{"formula": "BiLiS2", "sg": "R-3m", "xc": "PET-OMat-S (machine-learned potential)", "average volume per atom [Å³ per atom]": 21.7}
{"formula": "Zr2Lu2O7 pyrochlore", "xc": "r²SCAN+rVV10", "average volume per atom [Å³ per atom]": 12.7}
{"formula": "ZnHgSeS", "sg": "P3m1", "xc": "r²SCAN+D3(BJ)", "average volume per atom [Å³ per atom]": 23.8}
{"formula": "SnSi5Ge6", "sg": "Pm", "xc": "PET-MAD-S 1.6 (machine-learned potential)", "average volume per atom [Å³ per atom]": 22.5}
{"formula": "NbTa2C3", "sg": "I4/mmm", "xc": "GGA-PBEsol", "average volume per atom [Å³ per atom]": 11.0}
{"formula": "bcc Fe", "experimental value": "volume = 11.64 Å³/atom (10 K, diffraction)", "xc": "GGA-PBE", "average volume per atom [Å³ per atom]": 11.4}
{"formula": "Zn2SSe", "sg": "C2", "xc": "GGA-PBEsol", "average volume per atom [Å³ per atom]": 20.8}
{"formula": "AlInN2", "sg": "R3m", "xc": "CHGNet 0.3.0 (machine-learned potential)", "average volume per atom [Å³ per atom]": 13.3}